Compound & Space group & Case & Theory & Remark & ΔEf [eV/atom] & expt. \\
\hline
Li4LaSb3O8 & I4mm, no. 107 & - & PBEsol & - & -1.8 & - \\
NbV5C4 & P4/m, no. 83 & - & PET-MAD-S 1.6 (machine-learned potential) & - & -0.4 & - \\
AuSn2Bi & R-3m & - & PET-OMat-S (machine-learned potential) & - & -0.1 & - \\
YAgSe2 & P-421m, no. 113 & - & LDA & doubtful: it includes the strain energy of another functional's geometry & -1.2 & - \\
Al4In2PSb5 & Aem2, no. 39 & - & PBEsol & - & -0.1 & - \\
CeHg & Pm-3m & - & r2SCAN & - & -0.3 & - \\
SrGe2 & Pnma & - & PET-OMAD-S (machine-learned potential) & - & -0.5 & - \\
YMoN3 & Cmcm, no. 63 & - & LDA & doubtful: it includes the strain energy of another functional's geometry & -1.2 & - \\
LaYSc2Zn2In2 & P-4m2, no. 115 & - & r2SCAN & - & -0.4 & - \\
NbVMo2 & Fm-3m, no. 225 & - & r2SCAN & - & -0.1 & - \\
CsPbInCl6 & P312 & - & HSE06 & - & -1.5 & - \\
Sr6Pt2Pd & P-31m & - & PBEsol & - & -0.5 & - \\
TaNb2Ge6 & C222, no. 21 & - & BEEF-vdW & doubtful: it includes the strain energy of another functional's geometry & -0.3 & - \\
RhPt2Zn3 & P4/mmm, no. 123 & - & PET-OMat-S (machine-learned potential) & - & -0.5 & - \\
FeCo2Ge2 & Pmma & - & OFR2 & doubtful: it includes the strain energy of another functional's geometry & -0.2 & - \\
BiTeSe4 & P-1 & - & LDA & doubtful: it includes the strain energy of another functional's geometry & 0.0 & - \\
La4YCu5 & P4/mmm, no. 123 & - & HSE06 & doubtful: it includes the strain energy of another functional's geometry & -0.2 & - \\
FeCoSi & Pnma, no. 62 & - & vdW-DF-cx & doubtful: it includes the strain energy of another functional's geometry & -0.4 & - \\
ZnCdHg2S3Se & Pm, no. 6 & - & optB86b-vdW & doubtful: it includes the strain energy of another functional's geometry & -0.4 & - \\
KLi7O4 & P-43m & - & MACE-MPA-0 (machine-learned potential) & - & -1.6 & - \\
Pt2Co2SiGe & P4mm, no. 99 & - & r2SCAN & - & -0.3 & - \\
NbVMo3 & Cmcm, no. 63 & - & SG4 & doubtful: it includes the strain energy of another functional's geometry & -0.1 & - \\
Na4CuAgCl6 & Cmmm & - & MACE-MPA-0 (machine-learned potential) & - & -1.4 & - \\
ZrPbO4 & I41/a & - & WC & doubtful: it includes the strain energy of another functional's geometry & -2.2 & - \\
BaCaSn & Pnma, no. 62 & - & vdW-DF3-opt1 & doubtful: it includes the strain energy of another functional's geometry & -0.8 & - \\
Sc3PdO & Cmcm, no. 63 & - & optPBE-vdW & doubtful: it includes the strain energy of another functional's geometry & -1.7 & - \\
RbSb & P212121 & - & HSE06 & - & -0.5 & formation enthalpy = -100 kJ/mol, or -0.5182 eV/atom (298.15 K, National Bureau of Standards selected value) \\
MgSc2In & Pmmm, no. 47 & - & r²SCAN+SOC & - & -0.3 & - \\
Hf2TiSnTe6S2 & P2/m, no. 10 & - & SevenNet-l3i5 (machine-learned potential) & doubtful: it includes the strain energy of another functional's geometry & -0.8 & - \\
ZrW2 & P63/mmc, no. 194 & - & r²SCAN+SOC & - & -0.1 & - \\
TiSnSSe3 & Pm, no. 6 & nanosheet, 1-layer & r2SCAN & doubtful: it includes the strain energy of another functional's geometry & -0.8 & - \\
LiCdInTeSe2 & P1, no. 1 & - & PBEsol & - & -0.7 & - \\